When unstrained CoPt (tetragonal, P4/mmm) is measured, the saturation moment per atom is 1.18 μB (low temperature).
Task: estimate the PBE result for Bh-ordered CoPt (at the lattice parameters of CoAg).
Answer: net magnetic moment μ 1.10 Bohr magnetons per atom

Task: estimate the WC result for hexagonal vanadium monocarbide (P-6m2, no. 187).
Answer: net magnetic moment μ 0.32 Bohr magnetons per atom

Task: estimate the vdW-DF-C09 result for V2S3Se (P3m1).
Answer: net magnetic moment μ 0.24 Bohr magnetons per atom

When NaFeO2 (R-3m) is measured, the saturation moment per atom is 1.25 μB (in a saturating field, pulsed-field magnetization to 25 T).
Q: What does LDA+U give for monoclinic sodium ferrite (C2/m, no. 12)?
A: The net magnetic moment μ is 0.00 Bohr magnetons per atom.

Q: What does r2SCAN give for trigonal Fe3CoPtNi (P3m1, no. 156) (under biaxial strain of -0.75% in the (0001) plane)?
A: The net magnetic moment μ is 1.82 Bohr magnetons per atom.

Q: What does PBE give for Fe4Co3Ni (I4/mmm) (-2.4% biaxial strain in the (100) plane)?
A: The net magnetic moment μ is 2.10 Bohr magnetons per atom.

Task: estimate the PW91 result for orthorhombic Mn2FePtNi12 (Pmmm, no. 47).
Answer: net magnetic moment μ 1.03 Bohr magnetons per atom

Q: What does r2SCAN give for CaCu5-type lanthanum pentanickel?
A: The net magnetic moment μ is 0.27 Bohr magnetons per atom.

Task: estimate the r²SCAN+rVV10 result for trigonal AuCrSe2 (P-3m1, no. 164).
Answer: net magnetic moment μ 0.76 Bohr magnetons per atom

Q: What does PBEsol give for B2 NiMn (Pm-3m) (-4.5% uniaxial strain along [111])?
A: The net magnetic moment μ is 2.13 Bohr magnetons per atom.

Task: estimate the PBE result for gamma′-Fe4C (Pm-3m) (+2.4% uniaxial strain along [110]).
Answer: net magnetic moment μ 1.64 Bohr magnetons per atom

Q: What does revPBE give for orthorhombic MnFe3Ni3Co (Pmm2, no. 25) (at 9 gigapascals)?
A: The net magnetic moment μ is 1.63 Bohr magnetons per atom.

Task: estimate the r2SCAN result for rhombohedral BiMn2SbO6 (R3, no. 146).
Answer: net magnetic moment μ 0.80 Bohr magnetons per atom

Experiment gives unstrained H4FeO2Cl2 (C2/m) a saturation moment per atom of 0.4722 μB (in a saturating field, 4 K, static-field magnetization).
Q: What does HSE06 give for H4FeO2Cl2 (C2/m) (+0.5% biaxial strain in the (010) plane)?
A: The net magnetic moment μ is 0.44 Bohr magnetons per atom.

Task: estimate the PBEsol result for hexagonal Co4InBi (P-6m2, no. 187).
Answer: net magnetic moment μ 0.62 Bohr magnetons per atom

Task: estimate the r2SCAN result for NaCrSi3O8 (Pc).
Answer: net magnetic moment μ 0.23 Bohr magnetons per atom